Q: What does DFT-PBEsol give for YPt2Sn [P63/mmc]?
A: The energy of formation is -1.03 eV/atom.

Task: estimate the DFT-PBEsol result for AgZn2GaO4 [I-42m].
Answer: volume 12.6 Å³/atom

Task: estimate the SCAN+rVV10 result for MgAg2TeSe4 [Cmmm] (remark: doubtful: it includes the strain energy of another functional's geometry).
Answer: energy relative to the Imma order with 46% unlike pairs 129.5 meV/atom

Task: estimate the r²SCAN+rVV10 result for Ge3S2Te4 [P3m1] (at 1 GPa).
Answer: volume 24.5 Å³/atom

Task: estimate the B3PW91 result for Cu2SrSnSe4 [I-42m] (remark: doubtful: it relaxed to a cell whose proportions differ from the given one's by over 8%).
Answer: volume 26.6 Å³/atom

Q: What does DFT-PBEsol give for Sc2Si2O7 [Fd-3m] (on the lattice of Sc2Ti2O7)?
A: The computed smallest direct gap is 3.364 eV.

Experimentally, unstrained Li3PO4 (Pnma) has an optical gap of 8.37 eV (single crystal, 78 K, optical absorption edge at K = 100 cm-1).
Q: What does DFT-r2SCAN give for beta-Li3PO4 (-3% uniaxial strain along [100])?
A: The computed smallest direct gap is 6.844 eV.

Task: estimate the PET-MAD-S 1.6 (machine-learned potential) result for Pb6Si3C [R3m].
Answer: lowest optical phonon at the zone centre (negative if imaginary) 21.11 cm⁻¹

Task: estimate the r²SCANh result for Hg2Zn3SSe4 [R3m].
Answer: computed smallest direct gap 0.828 eV

Q: What does PET-OMat-S (machine-learned potential) give for PtAl4Ga [P4/mmm]?
A: The energy of formation is -0.47 eV/atom.

Task: estimate the DFT (LDA) result for SnTiBr6 [C2/m].
Answer: volume 28.4 Å³/atom

Q: What does DFT-HSE06 give for La2CrRu3P4 [P-4m2] (remark: doubtful: it includes the strain energy of another functional's geometry)?
A: The energy of formation is -1.05 eV/atom.

Q: What does DFT-PBEsol give for V2Cr3Ru [R-3m]?
A: The volume is 12.7 Å³/atom.

In the lab, BaYCuTe3 (Cmcm) shows a volume of 30.44 Å³/atom (diffraction).
Task: estimate the PET-OMAD-S (machine-learned potential) result for BaYCuTe3 [Cmcm].
Answer: volume 30.0 Å³/atom

Task: estimate the SevenNet-0+D3(BJ) (machine-learned potential) result for NaAlSe2 [P-3m1].
Answer: energy of formation -1.03 eV/atom

Task: estimate the r²SCAN+D3(BJ) result for C6H9FO4 [P212121] (at 6 GPa).
Answer: longest distance from H to its first shell of neighbours 1.092 Å and change in volume -18.80 %

Q: What does mBJ give for Sn8TeS7 [Cm]?
A: The hole mass (harmonic mean over directions) is 0.489 m_e.

Q: What does r²SCAN+D3(BJ) give for CaCuO2 [Cmmm] (+0.5% uniaxial strain along [001])?
A: The density of states within about 0.2 eV of the Fermi level is 0.273 states/eV per atom.

Measurements on Np3Tl (Pm-3m) find a volume of 26.16 Å³/atom (diffraction).
Task: estimate the PET-OMat-S (machine-learned potential) result for Np3Tl [Pm-3m].
Answer: volume 25.3 Å³/atom

Q: What does HSE06+D3 give for AsS2 [C2/m]?
A: The shortest distance from S to its first shell of neighbours is 2.051 Å and the longest distance from S to its first shell of neighbours is 2.217 Å.

Task: estimate the DFT-r2SCAN result for Ca3Sc2Cr2As2O5 [I4/mmm] (remark: doubtful: it includes the strain energy of another functional's geometry).
Answer: energy of formation -2.48 eV/atom

Q: What does DFT (LDA) give for BeGeN2 [I-42d]?
A: The volume is 9.0 Å³/atom.

Task: estimate the r²SCAN+rVV10 result for Pt2NiCu3 [C2/m].
Answer: density of states within about 0.2 eV of the Fermi level 0.552 states/eV per atom

Q: What does DFT-r2SCAN give for Ti2Pt6B [Fm-3m]?
A: The energy of formation is -0.64 eV/atom.